At the r2SCAN+rVV10 level, P2TeS2 in C2/m shows a formation energy from the elements of 0.02 eV atom⁻¹.

At the r2SCAN+rVV10 level, Sc2GeN (10-11) in P6_3/mmc shows a surface energy per unit area of 1.71 J/m².

According to r2SCAN, SrPd3P2 in C2/m has a V/N of 17.4 Å³ per atom.

At the HSE06 level, MgZnO2 in Pna21 shows a V/N of 11.9 Å³ per atom.

According to HSE06, half-Heusler LiAlSi has a calculated band-gap energy of 0.48 eV.

At the r2SCAN level, Sr3Ni2Cu4P6 in I4/mmm shows a V/N of 17.0 Å³ per atom.

According to r2SCAN, PbNbF6 in C2/m has a density of 4.34 g/cm³, a decomposition energy (negative if stable) of 76 meV atom⁻¹ and an atomization energy per atom of 4.79 eV atom⁻¹.

According to r2SCAN+U, orthorhombic CaMoO3 has a decomposition energy (negative if stable) of -17 meV atom⁻¹.

According to a fit to the RPA's screening (on r2SCAN's bands), ZnAl2GeN4 in Pmn2_1 has a range-separation parameter μ of 1.40 Å⁻¹.

According to r2SCAN, Fe4CoSi in P4/mmm has a bulk modulus B_0 of 197 GPa.

According to r2SCAN+rVV10, tetragonal SiS2 in I-42d has a bulk modulus B_0 of 33 GPa.

According to r2SCAN+rVV10, rock-salt LiBr in Fm-3m has a bulk modulus B_0 of 30 GPa. Experimentally, it has a bulk modulus of 24.27 GPa (NaCl structure, Murnaghan fit to 45 kbar, piston displacement compression).

At the r2SCAN level, CaPt6Ga4 in P-6m2 shows a tensile strain at maximum stress of 28 % and an ideal tensile strength along the c axis of 20.2 GPa.

At the r2SCAN level, Fe5GeB2 in I4/mcm shows a largest atom-resolved magnetic moment of 2.63 μB, a saturation magnetisation μ_0M_s of 1.65 T, a magnitude of the spin polarization at the Fermi level of 44 % and a magnetic energy difference ΔE = E_other − E_FM (lowest-energy other order) of 23 meV per magnetic atom.

According to r2SCAN+rVV10, As16S17 (111) in P1 has a surface energy per unit area of 0.17 J/m².

According to r2SCAN, Pt7Cu in Fm-3m has a V/N of 14.9 Å³ per atom. Experiment gives Pt7Cu (Fm-3m) a volume of 14.77 Å³/atom (diffraction).